Calculated properties

HISS run on body-centered tetragonal indium metal finished: electronic density of states near the Fermi level (within about 0.2 eV) = 0.359 states/eV per atom, Fermi-surface average of vF = 18.67 10⁵ m/s
SCAN+rVV10 run on YAgS2 (P3m1) finished: hole effective mass (harmonic mean over directions) = 0.988 m0
r2SCAN0 run on MgZnO2 (R-3m) finished: theoretical smallest direct gap = 6.068 eV [experimental value: MgZnO2 (alloy, P63mc): band gap 4.5 eV (film)]
HSE06 hybrid DFT run on Mg2BeS3 (Cc) finished: theoretical smallest direct gap = 4.631 eV
r2SCAN+rVV10 run on Ni2Cu (P-3m1) finished: V/N = 10.7 Å^3/atom
DFT (PBEsol) run on In2Sb (C2/m) finished: min. optical phonon freq. at Γ (imag. as negative) = 20.06 1/cm
PET-OMat-S (machine-learned potential) run on Hf4IrAu (P4/mmm) finished: min. optical phonon freq. at Γ (imag. as negative) = 61.39 1/cm
mBEEF run on LiHf2N3 (P-3m1) finished: V/N = 11.3 Å^3/atom
DFT (PBEsol) run on SrCaS2 (R-3m) finished: c13 = 37.51 GPa, c33 = 97.16 GPa, c44 = 46.06 GPa, Poisson's ratio (Hill) = 0.231, isotropic aggregate VP = 5.742 km/s, isotropic aggregate VS = 3.398 km/s
r2SCAN meta-GGA run on scandium orthophosphate (ScPO4) (P2_1/c) finished: electron effective mass m* = 1.49 m0
DFT-LDA run on Sc3Ni2Pt (P-3m1) finished: electronic density of states near the Fermi level (within about 0.4 eV) = 0.681 states/eV per atom, excess enthalpy over a mechanical mixture of Pm-3m ScNi and Pm-3m ScPt = -10.98 meV per atom
r2SCAN meta-GGA run on CdHfN2 (R-3m), biaxially strained by +1.6% in the (0001) plane finished: min. optical phonon freq. at Γ (imag. as negative) = 64.10 1/cm, mean high-frequency relative permittivity = 8.578, mean long-wavelength refractive index = 2.929, double refraction (ne − no) = -0.233
PET-OMat-S (machine-learned potential) run on Sn2Ge3SiN8 (R3m), ε_[0001] = +0.75%, uniaxial finished: average κL at 300 K = 9.681 W m⁻¹ K⁻¹, phonon thermal conductivity κph in the plane normal to c at 300 K = 9.861 W m⁻¹ K⁻¹, c-axis lattice thermal conductivity at 300 K = 9.320 W m⁻¹ K⁻¹, orientation-averaged phonon thermal conductivity at 300 K for isotopically pure material = 9.978 W m⁻¹ K⁻¹
DFT (PBEsol) run on Pt2CuGa (Fm-3m) finished: electronic density of states near the Fermi level (within about 0.2 eV) = 0.469 states/eV per atom, Fermi-surface average of vF = 6.282 10⁵ m/s, Drude plasma energy ħω_p averaged over directions = 6.692 eV, direction-averaged ρλ = 8.384 10⁻¹⁶ Ω m²
HSEsol run on ordered CdS0.4Te0.6 (R3m) finished: theoretical smallest direct gap = 0.778 eV
r2SCAN meta-GGA run on La2Y2PSbBi2 (P2/m) finished: shortest La nearest-neighbour distance = 3.039 angstrom, longest center-to-vertex distance in the La coordination polyhedron = 3.267 angstrom